Sc3Ga3WO12 (R3) was studied in DFT-HSE06, where its theoretical direct gap E_g,dir equals 4.672 eV.
lutetium niobate (P-4m2) (at the lattice parameters of ScNbO₄) was studied in DFT-PBEsol, where its theoretical direct gap E_g,dir equals 1.915 eV.
Within GW (G0W0 from PBE), cubic rubidium lead iodide is found to have a theoretical direct gap E_g,dir of 1.930 eV.
K2CdSiSe4 (I-4) was studied in HSEsol, where its theoretical direct gap E_g,dir equals 2.829 eV.
lithium hexafluoroplatinate(IV) (P4₂/mnm) (+1% biaxial strain parallel to (001)) was studied in HSE06@PBE, where its theoretical direct gap E_g,dir equals 4.729 eV.
TaPO₅ (C2/c) was studied in WC, where its theoretical direct gap E_g,dir equals 3.554 eV.
Within DFT-PBE, GeSi₅ (I-4m2) is found to have a theoretical direct gap E_g,dir of 0.617 eV.
ordered ZnIn₀.₅Al₁.₅O₄ (Cm) (-3% biaxial strain parallel to (010)) was studied in optB88-vdW, where its theoretical direct gap E_g,dir equals 2.431 eV.
Within mBJ, anti-Ruddlesden-Popper Sr4Sb2O (I4/mmm) is found to have a theoretical direct gap E_g,dir of 1.622 eV.
LiNiO₆Cl (P312) was studied in RPBE, where its theoretical direct gap E_g,dir equals 1.104 eV.
MgCdZn4O6 (P2/m) (+1.6% biaxial strain in the (001) plane) was studied in HSE06@PBE, where its theoretical direct gap E_g,dir equals 2.609 eV.
In₂PCl (P-6m2) was studied in MS2, where its theoretical direct gap E_g,dir equals 0.708 eV.
Ga₂AlP₃ (Cmc2₁) (+2.4% equibiaxial strain in (100), other strain components zero) was studied in DFT-PBEsol, where its theoretical direct gap E_g,dir equals 1.463 eV.
InGaO₃ (R32) (-0.75% biaxial strain parallel to (10-10)) was studied in DFT-PBEsol, where its theoretical direct gap E_g,dir equals 1.572 eV. When unstrained InGaO3 (β-Ga2O3 type, C2/m) is measured, the band gap is 3.3 eV (approximate).
Within HSE06@PBE, stishovite (silica) (P4₂/mnm) is found to have a theoretical direct gap E_g,dir of 7.307 eV. In the lab, it shows an optical gap of 8.75 eV (single crystal, 290 K, optical absorption threshold).
A sheet of HfZrN2Br2 (+1.5% uniaxial strain in its plane, at right angles to a shortest lattice vector) was studied in DFT-r2SCAN, where its theoretical direct gap E_g,dir equals 2.530 eV.
Within DFT-HSE06, PbSnTe₂ (R-3m) is found to have a theoretical direct gap E_g,dir of 0.765 eV.
Within DFT-HSE06, Cu₃AsS₄ (P-43m) (remark: doubtful: the step to a band edge, which was taken from another method's bands, may not hold here) is found to have a theoretical direct gap E_g,dir of 1.294 eV. In the lab, Cu3AsS4 (Pmn21) shows a smallest direct gap of 1.44 eV (optical and photocurrent spectra).
A-type Y2O3 (P-3m1) (+2% biaxial strain in the (11-20) plane) was studied in PBE0@PBE, where its theoretical direct gap E_g,dir equals 6.854 eV. As measured, unstrained Y2O3 (cubic, Ia-3) has a band gap of 5.6 eV.
MgScSe₂I (P2/m) was studied in B3LYP, where its theoretical direct gap E_g,dir equals 2.546 eV.
Li₂NbSbO₆ (R3) was studied in HSE06@PBE, where its theoretical direct gap E_g,dir equals 5.023 eV.
Within DFT-PBE, AlIn₂Ga₃N₆ (Cm) (+1.5% strain applied along the [100] axis) is found to have a theoretical direct gap E_g,dir of 0.928 eV.
cubic potassium hexachlorotellurate was studied in DFT-PBEsol, where its theoretical direct gap E_g,dir equals 2.643 eV.
zinc metasilicate (Ibam) was studied in DFT-r2SCAN, where its theoretical direct gap E_g,dir equals 4.181 eV.